Simulation summary

With r2SCAN, we obtain for Fe2Ti in #139 a bulk elastic modulus of 132 GPa. In the lab, Fe2Ti (P63/mmc) shows a bulk modulus of 193 GPa (powder, energy-dispersive XRD in diamond anvil cell). Calculations on TaBe2KO5 in #160 with r2SCAN yield a bulk elastic modulus of 152 GPa. Calculations on Co3MnTi4 in #229 with r2SCAN yield a bulk elastic modulus of 158 GPa. Calculations on ZrMnFe in P-4m2 with r2SCAN yield a bulk elastic modulus of 102 GPa. Calculations on AlFeRh2 in #123 with r2SCAN yield a bulk elastic modulus of 215 GPa. Calculations on cubic perovskite CoSrO3 with r2SCAN yield a bulk elastic modulus of 163 GPa. Calculations on Mn5SiO12 in #65 with r2SCAN yield a bulk elastic modulus of 265 GPa. Calculations on Ni3Zn2Cd3Mg13O21 in #8 with r2SCAN+U yield a bulk elastic modulus of 171 GPa. With r2SCAN, we obtain for Pd6B in #15 a bulk elastic modulus of 173 GPa. Calculations on Ga5Ni6Sc2 in #200 with r2SCAN yield a bulk elastic modulus of 151 GPa. With r2SCAN, we obtain for Th2FeRuC2H2 in Pmmm a bulk elastic modulus of 163 GPa. With r2SCAN+U, we obtain for Mo2NaO4 in #15 a bulk elastic modulus of 116 GPa. Calculations on IrMn3 in #194 with r2SCAN yield a bulk elastic modulus of 136 GPa. Calculations on SnFeNi2 in #225 with r2SCAN yield a bulk elastic modulus of 168 GPa. Calculations on B1 ZnO with PBEsol yield a bulk elastic modulus of 188 GPa. Experimentally, it has a bulk modulus of 191 GPa (powder, 300 K, X-ray P-V-T Birch-Murnaghan fit). With r2SCAN+rVV10, we obtain for CaLiAs in #62 a bulk elastic modulus of 47 GPa.